Calculated properties

Q: What does PBE give for TiTaCSi (R3m)?
A: The density is 8.180 g/cm3, the average distance from each atom to its closest neighbor is 2.292 Å, the unit cell dimension a is 3.079 Å, the lattice constant c is 19.95 Å and the average of the 3 shortest interatomic distances from the Ti site is 2.110 Å.

Q: What does r2SCAN give for tetragonal Pb3Si (P-4m2)?
A: The elastic Debye temperature θD is 124.3 K.

Q: What does LDA give for wurtzite zinc sulfide (-1.5% uniaxial deformation along [1-100])?
A: The volume per atom is 18.5 Å^3/atom.
When unstrained ZnS (P63mc) is measured, the volume is 19.81 Å³/atom (diffraction).

Task: estimate the r2SCAN result for orthorhombic MnFePdNi (Pmmm).
Answer: mean density of states in a window of roughly ±0.2 eV centred on EF 0.480 states/eV per atom, Fermi-surface average of vF 4.880 10⁵ m/s, spin polarization near EF -48.00 % and highest spin moment of any atom 3.964 μB